Simulation summary

AlB2N2P (P-6m2) / PBE+D3(BJ) / lattice constant a: 2.990 Å / density: 2.303 g/cm³ / mean distance to the nearest neighbour: 1.727 Å / shortest distance from N to its first shell of neighbours: 1.726 Å / longest distance from N to its first shell of neighbours: 1.727 Å
Al3AsSb2 (P3m1) / GGA-PBE / lattice constant a: 4.278 Å / lattice constant c: 21.16 Å / density: 3.955 g/cm³ / mean distance to the nearest neighbour: 2.590 Å / shortest distance from As to its first shell of neighbours: 2.500 Å / longest distance from As to its first shell of neighbours: 2.578 Å
Tm3Mn2C6 (P63/m) / GGA-PBE / lattice constant a: 8.034 Å / lattice constant c: 4.890 Å
LaPbAlTiO6 (P42/mmc) / r²SCAN / lattice constant a: 5.445 Å / lattice constant c: 7.788 Å / density: 7.436 g/cm³ / mean distance to the nearest neighbour: 2.081 Å / shortest distance from Ti to its first shell of neighbours: 1.944 Å / longest distance from Ti to its first shell of neighbours: 1.947 Å
SnSi4C5 (I-4m2), 10 GPa / GGA-PBEsol / lattice constant a: 3.122 Å / lattice constant c: 22.20 Å / density: 4.468 g/cm³ / mean distance to the nearest neighbour: 1.894 Å / shortest distance from Si to its first shell of neighbours: 1.861 Å / longest distance from Si to its first shell of neighbours: 1.882 Å
ZrTi3O8 (C222) / GGA-PBEsol / lattice constant a: 5.405 Å / lattice constant b: 9.893 Å / lattice constant c: 5.414 Å / density: 4.162 g/cm³ / mean distance to the nearest neighbour: 1.939 Å
Hf2Zr3O10 (R-3m), -2% uniaxial strain along [0001] / GGA-PBE / lattice constant a: 3.634 Å / lattice constant c: 43.28 Å / density: 7.956 g/cm³ / mean distance to the nearest neighbour: 2.176 Å / shortest distance from Hf to its first shell of neighbours: 2.157 Å / longest distance from Hf to its first shell of neighbours: 2.210 Å
Sn3S5Se (P3m1), (0001)-plane biaxial strain: +0.75% / PBE+D3(BJ) / lattice constant a: 3.724 Å / lattice constant c: 17.38 Å / density: 4.736 g/cm³ / mean distance to the nearest neighbour: 2.610 Å / shortest distance from Sn to its first shell of neighbours: 2.597 Å / longest distance from Sn to its first shell of neighbours: 2.694 Å
copper zinc tin sulfide (Cu2ZnSnS4) (I-42m), [001] axis strained uniaxially by +1.5% / GGA-PBE / lattice constant a: 5.434 Å / lattice constant c: 11.12 Å / density: 4.444 g/cm³ / mean distance to the nearest neighbour: 2.347 Å / shortest distance from Zn to its first shell of neighbours: 2.378 Å / longest distance from Zn to its first shell of neighbours: 2.378 Å [experiment: unstrained Cu2ZnSnS4 (I-42m): a = 5.434, c = 10.856 Å (single crystal, single-crystal diffraction); unstrained Cu2ZnSnS4 (kesterite, I-42m): density 4.567 g/cm³ (powder, X-ray density, X-ray diffraction)]
ScB3N4 (Imm2), at 3 GPa / rVV10 / lattice constant a: 2.650 Å / lattice constant b: 9.099 Å / lattice constant c: 6.246 Å / density: 2.942 g/cm³ / mean distance to the nearest neighbour: 1.497 Å
CdSnO2 (P4mm), 4.5 GPa / PBE+D3(BJ) (remark: doubtful) / lattice constant a: 3.930 Å / lattice constant c: 3.943 Å / mean distance to the nearest neighbour: 2.203 Å / shortest distance from Sn to its first shell of neighbours: 2.193 Å / longest distance from Sn to its first shell of neighbours: 2.193 Å
GdFe6Tl6 (Immm) / PBE+U / lattice constant a: 5.465 Å / lattice constant b: 9.387 Å / lattice constant c: 9.512 Å
Sr4Cd4Pb3Te3 (Cm), (001)-plane biaxial strain: -4.5% / GGA-PBE / lattice constant a: 16.62 Å / lattice constant b: 4.309 Å / lattice constant c: 14.68 Å / density: 6.563 g/cm³ / mean distance to the nearest neighbour: 3.085 Å / shortest distance from Pb to its first shell of neighbours: 2.921 Å
Ge2Sc2Te5 (R3m), 1.5 GPa / rev-vdW-DF2 / lattice constant a: 4.042 Å / lattice constant c: 52.65 Å / density: 5.838 g/cm³ / mean distance to the nearest neighbour: 2.826 Å / shortest distance from Te to its first shell of neighbours: 2.769 Å / longest distance from Te to its first shell of neighbours: 2.990 Å
GeSi7 (R3m), (0001)-plane biaxial strain: -2.25% / GGA-PBEsol / lattice constant a: 3.776 Å / lattice constant c: 38.21 Å / density: 2.843 g/cm³ / mean distance to the nearest neighbour: 2.331 Å / shortest distance from Ge to its first shell of neighbours: 2.344 Å / longest distance from Ge to its first shell of neighbours: 2.393 Å
LiAgB2H8 (P3m1) / GGA-PBEsol / lattice constant a: 4.207 Å / lattice constant c: 7.490 Å / density: 2.090 g/cm³ / mean distance to the nearest neighbour: 1.350 Å